Calculated properties

AlCr2O6Y [R3], R3 ordering, 62% unlike pairs by PBEsol (remark: not the ground state) → volume per atom 10.2 Å3/atom
Ba2O5Sc2 [P4/mmm], under 3 GPa pressure by PET-OMat-S (machine-learned potential) → volume per atom 15.7 Å3/atom
Al2NbPtW4 [Pm] by r2SCAN+SOC → volume per atom 15.7 Å3/atom
monochlorosilane [Cmc21], under 1 GPa pressure by MACE-MPA-0+D3(BJ) (machine-learned potential) (remark: doubtful: it relaxed to a cell whose proportions differ from the given one's by over 8%) → volume per atom 15.0 Å3/atom
BiLi3Se4 [I-42m] by PET-OMat-S (machine-learned potential) → volume per atom 26.6 Å3/atom
Ta2Nb2MoP5 [P-6m2], P-6m2 order with 7% unlike pairs by r2SCAN → volume per atom 15.6 Å3/atom
Ag6AuSc4Zn [I4mm] by HSE06 → volume per atom 18.5 Å3/atom
AlBr6GaPb [R3], uniaxial strain ε = +1% along [11-20] by rev-vdW-DF2 → volume per atom 33.5 Å3/atom
Ir7RhNi2 [P3m1], +3% uniaxial strain along [0001] by MACE-MPA-0 (machine-learned potential) → volume per atom 14.0 Å3/atom
rhenium triboride [R-3m], under biaxial strain of -1.5% in the (0001) plane by SCAN+rVV10 → volume per atom 8.8 Å3/atom
KMnCl3 [Pm-3m], -2% biaxial strain in the (111) plane by PBEsol → volume per atom 23.3 Å3/atom
FeNb2S6 [Cm], uniaxial strain ε = +1.6% along [010] by r2SCAN+rVV10 → volume per atom 18.5 Å3/atom
Na5NpO6 [C2/m] by r2SCAN → volume per atom 12.8 Å3/atom; vs experimental value: volume 13.07 Å³/atom (298 K, diffraction)
Cd2La5Sn [I4/mcm], under biaxial strain of -2.4% in the (001) plane by HSE06 → volume per atom 32.4 Å3/atom
CsRhS2 [R3m] by r2SCAN+rVV10 → volume per atom 22.2 Å3/atom
Cs2NbI6 [Fm-3m], -2.4% biaxial strain in the (110) plane by PBEsol → volume per atom 39.4 Å3/atom
Li2MgSnTe4 [I-4] by r2SCAN → volume per atom 33.0 Å3/atom
CaHf2Pt3 [P4/mmm] by N12 → volume per atom 19.3 Å3/atom
Pb2Po2S3Sb2 [P-3m1] by rev-vdW-DF2 → volume per atom 29.1 Å3/atom
Nb2W7 [P-3m1] by optPBE-vdW → volume per atom 16.6 Å3/atom
AlPtSr2 [R3m] by mBEEF → volume per atom 34.0 Å3/atom
CoGeV [P-43m] by r2SCAN → volume per atom 14.1 Å3/atom
CdGaSbTe [R3m] by optB88-vdW → volume per atom 33.3 Å3/atom
Ca2Cu5Al2 [P4/mmm] by optPBE-vdW → volume per atom 17.9 Å3/atom
N5Nb2Ta2V [P-6m2], under biaxial strain of +3% in the (0001) plane by PBEsol → volume per atom 10.8 Å3/atom
zirconium trisulfide [P21/m] by HSE06+D3 → volume per atom 21.1 Å3/atom
C6H12Cl2HgN4O3 [P-1] by r2SCAN+rVV10 → volume per atom 10.3 Å3/atom; vs experimental value: volume 10.76 Å³/atom (294 K, diffraction)
ordered La4AsTe2Se0.5S0.5 [C2/m] by r2SCAN → volume per atom 31.2 Å3/atom
ordered AgGaS0.5Se1.5 [P1], P1 ordering, 50% unlike pairs by PET-OMat-S (machine-learned potential) → volume per atom 24.8 Å3/atom
CuPdSn4 [P4/mmm] by PBEsol → volume per atom 22.0 Å3/atom
IrMn3 [P63/mmc] by PBEsol → volume per atom 11.3 Å3/atom
AgCo9Cu2 [P-1], under biaxial strain of -0.5% in the (001) plane by EAM (force field) → volume per atom 11.8 Å3/atom